Computed values

At the GGA-PBE level, Hf2TiNbN4 (space group Pmn21) ((001) in-plane biaxial strain of -2%) shows an atomic volume of 10.7 Å^3/atom.

According to r²SCAN, InGaPSb (space group R3m) has a calculated Eg^dir of 0.401 eV.

According to GGA-PBEsol, MnPdCoCu5 (space group Pmm2) has a formation energy per atom of 0.06 eV atom⁻¹.

According to GGA-PBEsol, Be2Zn3S4Se (space group R3m) (uniaxial [11-20] strain of +2.4%) has an orientationally averaged effective hole mass (harmonic average) of 0.484 m₀, an E_strain of 3.146 meV/atom and a uniaxial stress (tension positive) of 2.434 GPa.

At the HSE03 level, SnSiO4 (space group P2) (-1% biaxial strain in the (001) plane) shows a calculated Eg of 4.21 eV.

According to PBE+D3, Ag2Na2Cl3Br (space group Pmm2) has an orientationally averaged effective hole mass (harmonic average) of 2.343 m₀.

At the GGA-PBEsol level, Zn4OsN4 (space group P-43m) shows a ρ of 7.485 g cm⁻³, an average nearest-neighbor distance of 2.021 angstrom, a cell parameter a of 4.830 angstrom and an average first-shell bond length around the Zn site of 2.265 angstrom.

According to PBE0, YScN2 (space group P4/mmm) has a calculated Eg of 1.71 eV.

At the GGA-PBEsol level, Fe2CoPd (space group Pmmm) ((010) in-plane biaxial strain of -1.5%) shows a density of electronic states g(E) within roughly 0.4 eV on either side of the Fermi level of 0.798 states/eV per atom, a spin polarization around the Fermi energy of -57.79 %, a largest on-site spin moment of 2.786 Bohr magnetons, an E_strain of 2.945 meV/atom and a mean in-plane normal stress in the tension-positive convention of -2.761 GPa.

According to GGA-PBEsol, ilmenite-type MnSnO3 (space group R-3) has a cell parameter a of 5.358 angstrom, a c lattice constant of 14.44 angstrom, a ρ of 6.153 g cm⁻³, an average nearest-neighbor distance of 2.061 angstrom, a shortest center-to-vertex distance in the Mn coordination polyhedron of 2.102 angstrom and a d_max from Mn to its first coordination shell of 2.315 angstrom. Experimentally, it has a = 5.359, c = 14.505 Å (diffraction).

At the SCAN level, ZrHf4N5 (space group Immm) (remark: doubtful: it includes the strain energy of another functional's geometry) shows a formation energy per atom of -1.97 eV atom⁻¹.

At the PW91 level, B2 HfOs ((111) in-plane biaxial strain of -1%) shows an atomic volume of 17.1 Å^3/atom. In experiments on unstrained HfOs (Pm-3m), the volume is 16.99 Å³/atom (diffraction).